According to rVV10, ZrTeS4 (C2/m) (remark: without LO-TO splitting) has a highest-frequency Γ mode without LO–TO splitting of 303 1/cm.
According to r²SCAN, ZrV2N (P4/nmm) (remark: without LO-TO splitting) has a highest-frequency Γ mode without LO–TO splitting of 518 1/cm.
At the MACE-MPA-0 (machine-learned potential) level, Cu2NbAs2 (P-3m1) (remark: without LO-TO splitting) shows a highest-frequency Γ mode without LO–TO splitting of 236 1/cm.
At the rev-vdW-DF2 level, ordered Sr0.75Ba0.25S (Pm-3m) (remark: without LO-TO splitting) shows a highest-frequency Γ mode without LO–TO splitting of 234 1/cm.
According to optB88-vdW, PtZn3 (P-6m2) (remark: without LO-TO splitting) has a highest-frequency Γ mode without LO–TO splitting of 208 1/cm.
According to r²SCAN, platinum monosulfide (P42/mmc) (uniaxial [100] strain of -1%) (remark: without LO-TO splitting) has a highest-frequency Γ mode without LO–TO splitting of 474 1/cm.
At the r²SCAN level, Tl2BaSn2Te4 (C2/m) (+3% uniaxial strain along [010]) (remark: without LO-TO splitting) shows a highest-frequency Γ mode without LO–TO splitting of 149 1/cm.
According to PBEsol, Ti2MoAl (P4/mmm) (remark: without LO-TO splitting) has a highest-frequency Γ mode without LO–TO splitting of 316 1/cm.
At the PET-OMat-S+D3(BJ) (machine-learned potential) level, sulphuryl chloride (Fdd2) (at 2 GPa) (remark: without LO-TO splitting) shows a highest-frequency Γ mode without LO–TO splitting of 1345 1/cm.
According to PBEsol, lead titanium oxide (P21/m) (biaxially strained by +1.5% in the (100) plane) (remark: without LO-TO splitting) has a highest-frequency Γ mode without LO–TO splitting of 795 1/cm. In the lab, unstrained PbTiO3 (tetragonal perovskite, P4mm) shows a highest zone-centre phonon of 626.8 cm⁻¹ (ceramic, 300 K, unpolarised Raman).
According to PET-OMAD-S+D3(BJ) (machine-learned potential), HfSn2S6 (R-3) (at 1.5 GPa) (remark: without LO-TO splitting) has a highest-frequency Γ mode without LO–TO splitting of 338 1/cm.
At the SevenNet-l3i5 (machine-learned potential) level, Ni4AuGa3 (P4/mmm) (remark: without LO-TO splitting) shows a highest-frequency Γ mode without LO–TO splitting of 244 1/cm.
At the PET-OMat-S (machine-learned potential) level, YCuAg (Cmcm) (remark: without LO-TO splitting) shows a highest-frequency Γ mode without LO–TO splitting of 166 1/cm.
According to HSEsol, ZrPtO4 (I41md) (remark: without LO-TO splitting) has a highest-frequency Γ mode without LO–TO splitting of 802 1/cm.
According to PBEsol, CoIr3Sb4Te4 (R3) (remark: without LO-TO splitting) has a highest-frequency Γ mode without LO–TO splitting of 238 1/cm.
According to CHGNet 0.3.0 (machine-learned potential), A15 Mo3Sn (biaxially strained by -1% in the (001) plane) (remark: without LO-TO splitting) has a highest-frequency Γ mode without LO–TO splitting of 178 1/cm.